DFT results

| crystal | symmetry | system | measured | method | remark | result |
|---|---|---|---|---|---|---|
| NbPt2W | No. 65 | - | - | BLYP | - | volume 16.7 Å³ per atom |
| Br2HK | No. 166 | - | - | BEEF-vdW | - | lowest optical phonon at the zone centre (negative if imaginary) 52.98 cm⁻¹ |
| Zr3MoCo2Cu2 | P4mm | on the lattice of Ti3MoCo2Cu2 | - | DFT (PBEsol) | - | elastic constant C33 332.5 GPa; elastic constant C44 106.3 GPa; Poisson's ratio (Hill average) 0.382; longitudinal speed of sound in a polycrystal 6.236 km/s; transverse speed of sound in a polycrystal 2.729 km/s; elastic Debye temperature 388.6 K |
| diyttrium trisulfide (Y2S3) | No. 70 | +1% biaxial strain in the (001) plane | - | DFT (PBEsol) | - | mean electron effective mass 0.44 electron masses |
| caesium hexafluoroosmate(V) (CsOsF6) | No. 166 | +1% uniaxial strain along [1-100], other dimensions held | - | AM05 | doubtful | mean electron effective mass 5.60 electron masses |
| BCSi2Ti6 | No. 12 | - | - | r2SCAN meta-GGA | - | volume 13.9 Å³ per atom |
| In3LiSb2Te2 | No. 115 | - | - | SCAN+rVV10 | - | mean electron effective mass 0.05 electron masses |
| HfNb2O8Ti | No. 10 | - | - | SCAN | - | net magnetic moment 0.17 μB per atom |
| AgAlMo3Ru3 | No. 25 | - | - | DFT (PBEsol) | - | bulk modulus 240 GPa |
| AlCe2Rh3 | No. 166 | - | - | DFT (PBEsol) | - | formation energy -0.82 eV per atom |
| Cu3Se2 | No. 63 | - | Cu3Se2 (P-421m): volume = 17.54 Å³/atom (diffraction) | PET-OMat-S (machine-learned potential) | - | volume 16.1 Å³ per atom |
| Cu2Hf2In2SSe5 | No. 6 | -1.5% uniaxial strain along [100] | - | r2SCAN meta-GGA | - | volume 23.9 Å³ per atom |
| GaNi6Zr | No. 123 | - | - | DFT (PBEsol) | - | volume 11.8 Å³ per atom |
| Br6CuIr | No. 12 | on the lattice of CuIrCl6 | - | optPBE-vdW | - | calculated band gap 0.00 eV |
| MoPt3 | Pm-3m | +0.75% biaxial strain in the (001) plane | - | AM05 | - | volume 15.0 Å³ per atom |
| CoZn6Pd | P4/mmm | at 5 GPa | - | DFT (PBEsol) | - | density of states within about 0.2 eV of the Fermi level 0.487 states/eV per atom |
| Sb4Sc5Te | No. 87 | - | - | HSE06 hybrid DFT | - | density of states within about 0.2 eV of the Fermi level 0.212 states/eV per atom |
| ScTa2Al4 | I4/mmm | - | - | HSE06 hybrid DFT | - | formation energy -0.42 eV per atom |
| Au3PdZr2 | No. 99 | - | - | MACE-MPA-0 (machine-learned potential) | - | bulk modulus 150 GPa |
| Cu5Sn | No. 155 | - | - | r2SCAN meta-GGA | - | formation energy 0.05 eV per atom |
| CsGaSe3 | No. 9 | +1.5% shear strain between [100] and [010] | unstrained CsGaSe3 (monoclinic, one-dimensional chains with diselenide units, P21/c): band gap = 2.17 eV (powder, UV/vis diffuse reflectance) | HSE06 hybrid DFT | - | calculated band gap 2.84 eV |
| BrCs2F3Pd | No. 38 | -0.75% biaxial strain in the (001) plane | - | HSE12s | - | calculated band gap 3.77 eV |
| HfP4V6 | No. 187 | - | - | MACE-MPA-0 (machine-learned potential) | - | lowest optical phonon at the zone centre (negative if imaginary) 85.46 cm⁻¹ |
| tetragonal strontium hafnium oxide | No. 140 | +1.5% uniaxial strain along [110], other dimensions held | - | GLLB-SC | doubtful | hole mass (harmonic mean over directions) 2.580 m_e |